First-principles data

MgZnO2 [P3m1], +3% biaxial strain in the (0001) plane, other dimensions held by DFT-PBEsol (remark: without LO-TO splitting) => top zone-centre optical mode 490 cm⁻¹
ordered Hf0.25Zr0.75O2 [I-42m, No. 121] by DFT-PBE => volume 11.5 Å³ per atom
ordered W0.5Mo0.5O3 [Cmm2, No. 35] by DFT-PBEsol => enthalpy of formation -2.08 eV per atom
3R-tungsten disulfide, +2% equibiaxial strain in (10-10), other strain components zero by GFN1-xTB (tight binding) (remark: without LO-TO splitting) => top zone-centre optical mode 438 cm⁻¹; vs experimental value: WS2 (P63/mmc): highest zone-centre phonon = 438 cm⁻¹ (at 300 K, by infrared reflectance, on a pressed pellet)
CsCl-type ruthenium aluminide by optB88-vdW => density of states within about 0.2 eV of the Fermi energy 0.833 states/eV per atom, average electron speed at the Fermi level 5.326 10⁵ m/s, G_Hill 101.8 GPa, E_VRH 260.2 GPa, elastic constant C11 303.9 GPa, elastic constant C12 140.6 GPa; vs experimental value: shear modulus = 106 GPa (polycrystal, experimental column of Table 8), Young's modulus = 271 GPa (polycrystal, experimental column of Table 8)
monoclinic Cu2GeS3 [Cc] by DFT-r2SCAN => enthalpy of formation -0.43 eV per atom; vs experimental value: formation enthalpy = -214 kJ/mol (by electromotive force measurements)
CdCuO4Sn2 [Amm2, No. 38] by DFT-PBE (remark: doubtful) => highest spin moment of any atom 0.513 μB
wurtzite zinc sulfide [P6_3mc, No. 186], initialized in the wurtzite phase by DFT-r2SCAN => calculated lowest direct bandgap 2.777 eV; vs experimental value: band gap = 3.91 eV (2H, 2 K, gap at Gamma)
AlGaTi [I4_1md, No. 109], +3% uniaxial deformation along [001], cell otherwise fixed by PET-OMAD-S (machine-learned potential) => E_strain 7.627 meV/atom, uniaxial stress (tension positive) 5.163 GPa
Ba2N2Zn [I4/mmm, No. 139], biaxially strained by -2% in the (100) plane by MACE-MPA-0 (machine-learned potential) => E_strain 6.484 meV/atom, average in-plane stress (tensile positive) -2.311 GPa
4H-SiC [P63mc] by SCAN => calculated lowest direct bandgap 3.770 eV; vs experimental value: SiC (3C, F-43m): smallest direct gap = 5.8 eV (X5v-X1c critical point transition, assigned with band calculation, reflectivity)
Mn2Ge2Se3Te [Pm], -0.8% uniaxial strain along [100] by rev-vdW-DF2 => magnetic moment 1.19 μB per atom
GeO4Ti [Cmmm, No. 65], with the lattice vectors of SnGeO4 by MACE-MPA-0 (machine-learned potential) => G_Hill 91.73 GPa, E_VRH 224.6 GPa
AlCNbTi [P-6m2, No. 187] by PET-OMAD-S (machine-learned potential) => G_Hill 106.7 GPa, E_VRH 257.6 GPa, highest Γ-point phonon frequency of the simulation cell 659.7 cm⁻¹, energy relative to the P-3m1 ordering -20.87 meV/atom, isotropic Poisson ratio (VRH) 0.207, v_L (polycrystal) 7.340 km s⁻¹
TiSiC2 [P63mc] by PET-OMAD-S (machine-learned potential) => elastic constant C44 53.00 GPa
ordered Hf0.5Ti0.5S2 [P-4m2, No. 115] by DFT-r2SCAN => volume 19.4 Å³ per atom